DFT results

SevenNet-l3i5 (machine-learned potential) run on Heusler AuCuZn2 (space group Fm-3m, No. 225), uniaxial strain ε = -2% along [111] finished: volume = 14.7 Å³/atom; vs measured: unstrained AuCuZn2 (Fm-3m): volume 14.38 Å³/atom (diffraction)
DFT (PBE) run on orthorhombic BaPbTiSnO6 (space group Imm2, No. 44) finished: volume = 15.1 Å³/atom
DFT (PBEsol) run on tetragonal BTO (space group P4mm, No. 99), uniaxial strain ε = +1% along [001] finished: volume = 12.9 Å³/atom; vs measured: unstrained BaTiO3 (P4mm): volume 12.86 Å³/atom (diffraction)
PET-OMAD-S (machine-learned potential) run on tetragonal ordered Hf0.25Zr0.75O2 (space group P-4m2, No. 115), (001) biaxial strain, ε = -1.5% finished: volume = 10.8 Å³/atom
MACE-MPA-0+D3(BJ) (machine-learned potential) run on monoclinic cadmium metasilicate (CdSiO3) (space group C2/m, No. 12) finished: volume = 12.1 Å³/atom; vs measured: CdSiO3 (P21/c): volume 12.62 Å³/atom (293 K, diffraction)
DFT (r2SCAN) run on cubic RuPd (space group Pm-3m, No. 221) finished: volume = 14.4 Å³/atom
PET-OMat-S (machine-learned potential) run on orthorhombic ordered LaAl0.5In0.5Ge0.5Si0.5 (space group Imm2, No. 44), uniaxial strain ε = +0.75% along [100] finished: volume = 24.8 Å³/atom
DFT (PBE) run on C49 titanium disilicide (space group Cmcm, No. 63), uniaxial strain ε = -1% along [010] finished: volume = 14.3 Å³/atom; vs measured: unstrained TiSi2 (Fddd): volume 14.14 Å³/atom (diffraction)
PBE+SOC run on diamond-cubic Ge (space group Fd-3m) finished: volume = 24.7 Å³/atom; vs measured: volume 22.63 Å³/atom (298 K, diffraction)
PET-OMat-S (machine-learned potential) run on NiSi (space group Fm-3m) finished: volume = 13.3 Å³/atom; vs measured: NiSi (Pnma): volume 12.09 Å³/atom (diffraction)
Vashishta (force field) run on 19H-silicon carbide finished: volume = 10.3 Å³/atom; vs measured: volume 10.34 Å³/atom (diffraction)
DFT (PBE) run on CuSnZn2O4 (space group C2/m) finished: volume = 13.3 Å³/atom
PET-OMAD-S (machine-learned potential) run on orthorhombic tantala (Ta2O5) (space group Pmmn, No. 59), uniaxial strain ε = -2.25% along [010] finished: volume = 13.7 Å³/atom; vs measured: unstrained Ta2O5 (Pmmm): volume 12.73 Å³/atom (diffraction)
LAK run on trigonal Al2BN3 (space group P3m1, No. 156) finished: volume = 9.1 Å³/atom
DFT (PBEsol) run on monoclinic ScInGaBN4 (space group P2/m, No. 10) finished: volume = 12.8 Å³/atom
LDA+U run on rhombohedral sodium indate (NaInO2) (space group R-3m, No. 166) finished: volume = 14.7 Å³/atom
PBE+U run on orthorhombic Gd2Ru2Ga (space group Cmce, No. 64) finished: volume = 20.7 Å³/atom
DFT (PBE) run on trigonal Ag5Pb2O6 (space group P-31m, No. 162) finished: volume = 15.9 Å³/atom; vs measured: volume 15.13 Å³/atom (diffraction)
DFT (PBE) run on tetragonal MgCoGa4 (space group I4/mcm, No. 140) finished: volume = 16.8 Å³/atom
PET-OMat-S (machine-learned potential) run on trigonal CaCd2P2 (space group P-3m1, No. 164) finished: volume = 22.8 Å³/atom; vs measured: volume 22.28 Å³/atom (diffraction)
MACE-MPA-0 (machine-learned potential) run on trigonal NaLi2H3 (space group P-3m1, No. 164), uniaxial strain ε = +2% along [11-20] finished: volume = 10.2 Å³/atom
PBE+D3 run on Hg4STe2Se (space group Pmm2) finished: volume = 31.2 Å³/atom
MACE-MPA-0 (machine-learned potential) run on tetragonal InAgTe2 (space group P-42_1m, No. 113) finished: volume = 29.7 Å³/atom; vs measured: InAgTe2 (I-42d): volume 33.02 Å³/atom (diffraction)
BLYP run on trigonal ordered Al0.5Ga0.5N (space group P3m1, No. 156) finished: volume = 11.6 Å³/atom
DFT (PBEsol) run on tetragonal ordered ZnS0.5Se0.5 (space group P-4m2, No. 115), (001) biaxial strain, ε = +3% finished: volume = 21.2 Å³/atom
PET-MAD-S 1.6 (machine-learned potential) run on orthorhombic RbRu2Ge2 (space group Fddd, No. 70) finished: volume = 21.7 Å³/atom
rev-vdW-DF2 run on rock-salt YSb (space group Fm-3m) finished: volume = 29.8 Å³/atom; vs measured: volume 29.28 Å³/atom (diffraction)
PBE+U run on orthorhombic Mn2TaNbO7 (space group Cmc2_1, No. 36) finished: volume = 12.8 Å³/atom
DFT (PBE) run on Rb2SnI6 (space group Fm-3m), +1.2% biaxial strain in the (001) plane finished: volume = 47.0 Å³/atom; vs measured: unstrained Rb2SnI6 (Fm-3m): volume 43.36 Å³/atom (diffraction)
DFT (PBE) run on beta-BiFeO3 (space group Pnma) finished: volume = 12.1 Å³/atom; vs measured: BiFeO3 (R3c): volume 12.36 Å³/atom (296 K, diffraction)
PBE+D3(BJ) run on Zn10SSe8Te (space group Cm), -2% biaxial strain in the (001) plane finished: volume = 22.3 Å³/atom
DFT (PBEsol) run on orthorhombic ordered Hf0.5Ti0.5O2 (space group Pmn2_1, No. 31), uniaxial strain ε = -3% along [010] finished: volume = 18.2 Å³/atom